antifluorite Mg2Sn: theory against experiment

Band gap: measured: 0.2 eV; 0.21 eV (antifluorite, 298 K); 0.33 eV (0 K, indirect) | calculated: r2SCAN+SOC 0.00 eV; BLYP 0.00 eV; MS2 0.00 eV; HSE06, corrected for spin-orbit coupling 0.00 eV; HSE06 hybrid DFT 0.20 eV; r2SCAN meta-GGA 0.20 eV; GW (G₀W₀@HSE06) 0.48 eV; PBE0 0.77 eV; LAK 0.00 eV; BEEF-vdW 0.00 eV; DFT-LDA 0.00 eV; DFT (PBE) 0.00 eV; GW (G₀W₀@PBE) 0.24 eV; mBJ 0.15 eV
Electron mass: measured: 1.2 m_e (density-of-states mass) | calculated: r2SCAN meta-GGA 0.24 m_e
Grüneisen parameter at 300 K: measured: 1.27 (high-temperature value, thermal expansion) | calculated: DFT (PBEsol) 1.383; PET-OMAD-S (machine-learned potential) 1.438; r2SCAN meta-GGA 1.39